Simulation summary

Task: estimate the hybrid DFT (HSE06) result for wolframite-type nickel molybdate (P2/c, no. 13).
Answer: cell volume per atom 10.6 Å³/atom

Task: estimate the DFT (r2SCAN) result for ZrTe (P-6m2).
Answer: cell volume per atom 24.4 Å³/atom
Experiment gives ZrTe (P-6m2) a volume of 23.63 Å³/atom (diffraction).

Task: estimate the DFT (PBEsol) result for MgGa (I41/a).
Answer: cell volume per atom 18.9 Å³/atom
Experiment gives MgGa (I41/a) a volume of 19.16 Å³/atom (diffraction).

Task: estimate the DFT (r2SCAN) result for monoclinic aluminium niobate (C2/m, no. 12).
Answer: cell volume per atom 11.8 Å³/atom

Task: estimate the hybrid DFT (HSE06) result for La3CuSiS7 (P6_3, no. 173).
Answer: cell volume per atom 22.5 Å³/atom

Q: What does hybrid DFT (HSE06) give for HgCd2Te3 (Cc, no. 9)?
A: The cell volume per atom is 35.3 Å³/atom.

Q: What does DFT (r2SCAN) give for LiMgAlH6 (P6_3, no. 173)?
A: The cell volume per atom is 10.3 Å³/atom.

Q: What does DFT (r2SCAN) give for LiBC4N4 (lithium tetracyanoborate) (P-43m, no. 215)?
A: The cell volume per atom is 16.6 Å³/atom.

Task: estimate the DFT (r2SCAN) result for Fe5Ir7 (Cmmm, no. 65).
Answer: cell volume per atom 13.4 Å³/atom

Task: estimate the DFT (r2SCAN) result for YMn8Fe4 (Cm, no. 8).
Answer: cell volume per atom 14.3 Å³/atom

Task: estimate the DFT (r2SCAN) result for fluorite-type radium fluoride.
Answer: cell volume per atom 21.8 Å³/atom
As measured, RaF2 (Fm-3m) has a volume of 21.65 Å³/atom (diffraction).

Task: estimate the r2SCAN+U+rVV10 result for CrOF (Pmmn, no. 59).
Answer: cell volume per atom 10.7 Å³/atom

Q: What does DFT (r2SCAN) give for Sc11Ru4 (Fm-3m, no. 225)?
A: The cell volume per atom is 19.8 Å³/atom.

Q: What does DFT (r2SCAN) give for MgSn(BO3)2 (R-3)?
A: The cell volume per atom is 9.6 Å³/atom.
In experiments on it, the volume is 9.55 Å³/atom (diffraction).

Task: estimate the DFT (r2SCAN) result for CaNiN (calcium nickel nitride) (P4_2/mmc, no. 131).
Answer: cell volume per atom 14.6 Å³/atom
Measurements on it find a volume of 14.98 Å³/atom (diffraction).

Q: What does r2SCAN+rVV10 give for TiO(SO4)·H2O (P2_12_12_1, no. 19)?
A: The cell volume per atom is 10.5 Å³/atom.